Relaxed structures from a DFT study of Mn on Ce's site in CeO2 (Fm-3m)

They can include metastable forms and reference structures, such as a clean host or a free molecule. Learned potentials proposed many of the starting structures, and made any amorphous part.

A periodic cell (Ce19MnO40, charge +1, net moment 2 μB), relaxed in DD-RSH-CAM:
60
Lattice="-2.7188 5.4377 8.1565 8.1565 5.4377 2.7188 -8.1565 5.4377 -2.7188" pbc="T T T"
Mn -8.155 5.437 -2.718
O -4.251 4 -1.3
O -6.502 7.143 -1.082
Ce -2.777 2.759 -0.083
Ce 0.001 5.437 0
Ce -5.437 5.529 0.025
Ce -2.707 8.129 0.061
O 1.018 9.914 0.994
O -1.332 3.791 1.289
O -4.113 6.874 1.289
O 1.29 7.083 1.333
O -4.194 9.605 1.34
O 1.406 4.327 1.379
O -1.377 6.546 1.406
O 3.968 6.705 1.373
O -4.102 4.156 1.467
O -6.817 6.706 1.476
O -1.635 9.168 1.655
Ce 0.061 2.744 2.709
Ce -2.736 5.38 2.742
Ce 2.742 5.494 2.738
Ce -5.437 8.156 2.72
Ce -2.742 10.782 2.719
Ce -0.082 8.115 2.778
O 7.165 6.396 3.737
O -9.238 9.168 3.784
O 1.366 9.433 3.897
O -1.418 12.311 3.905
O -1.371 4.168 3.968
O -4.057 6.706 3.962
O -4.006 9.438 4.043
O 1.29 3.999 4.114
O 1.466 6.717 4.104
O 4.261 6.879 4.084
O -6.68 9.605 4.1
O -4.184 12.155 4.054
O -1.346 9.606 4.19
O -1.299 6.874 4.253
Ce 0.026 5.345 5.438
Ce -2.779 8.182 5.45
Ce 2.72 8.155 5.439
Ce 0.019 10.818 5.416
Ce -5.458 10.932 5.42
Ce -2.635 13.553 5.38
O -4.372 7.143 6.52
O 1.385 9.594 6.692
O 1.178 6.878 6.792
O -4.123 9.765 6.779
O -1.34 11.984 6.753
O -6.685 12.143 6.785
O -4.006 12.52 6.824
O -1.385 9.229 6.868
O 1.396 12.312 6.869
O 4.074 9.433 6.98
O -1.726 6.398 7.14
Ce 2.72 10.967 8.133
Ce -0.01 13.567 8.097
Ce 0.06 8.196 8.24
O 1.534 9.437 9.457
O 4.421 9.915 9.884
